Task: estimate the DFT-r2SCAN result for MgZrIr2Sb2 in P-4m2.
Answer: density 9.85 g/cm³, energy above competing phases 41 meV/atom, cohesive energy 5.19 eV/atom and states at Fermi level 0.48 per eV per atom

Task: estimate the r2SCAN result for Mo(100)|CaO|MnO at −0.5% strain.
Answer: work function 3.05 eV, ordering energy 29.2 meV, film's stress -5.59 N/m and work of separation 1.87 J/m²

Task: estimate the r2SCAN+U result for PbSb2O6-type MnSb2O6.
Answer: largest atomic moment 4.37 μB, magnetisation 0.00 T and lead of parallel spins over the best other order -4 meV per magnetic atom
When it is measured, the saturation moment per atom is 0.5444 μB (powder, in a saturating field, 2.4 K, pulsed-field magnetisation up to 25 T). When MnSb2O6 (P321) is measured, the ordered moment is 4.12 μB (for Mn, 6 K, neutron powder diffraction).

Q: What does r2SCAN+rVV10 give for the rhombohedral Ba2PbB6O12 (01-15) surface in R-3?
A: The ionization energy is 5.61 eV.

Q: What does r2SCAN+rVV10 give for BaCaYAlPo5 in Cmc21?
A: The volume is 35.7 Å³ per atom.

Task: estimate the PBE result for the Al Σ5(210) GB with both Cu and Na.
Answer: boundary energy -0.053 J/m², work of separation 1.35 J/m² and segregation energy -0.651 eV per solute

Task: estimate the DFT-r2SCAN result for tetragonal IrSi2 in P4/mmm.
Answer: computed band gap 0.00 eV

Q: What does DFT-r2SCAN give for tetragonal CaSiP2 in I-42d?
A: The energy above competing phases is 27 meV/atom.

Q: What does r2SCAN+rVV10 give for the (0001) surface of LiPaO3 in R-3m?
A: The surface energy is 0.75 J/m².

Task: estimate the r2SCAN+rVV10 result for orthorhombic AlOBr in Pmmn.
Answer: volume 16.4 Å³ per atom

Task: estimate the DFT-PBE result for the cubic BaLaAu2 (111) surface in Fm-3m.
Answer: surface energy 0.52 J/m²

Task: estimate the r2SCAN+rVV10 result for B2 RuSi.
Answer: volume 12.3 Å³ per atom

Task: estimate the DFT-r2SCAN result for orthorhombic Cs2Li5Pt10 in Amm2.
Answer: magnetic moment 0.00 μB per atom

Q: What does DFT-r2SCAN give for trigonal V2Si2O9 in P-3m1?
A: The magnetic moment is 0.00 μB per atom.

Task: estimate the r2SCAN+rVV10 result for the (103) surface of CsPtGe3 in I4mm.
Answer: surface energy 0.48 J/m²

Q: What does HSE06+D3 give for HfBrCl in R-3m?
A: The computed band gap is 1.25 eV.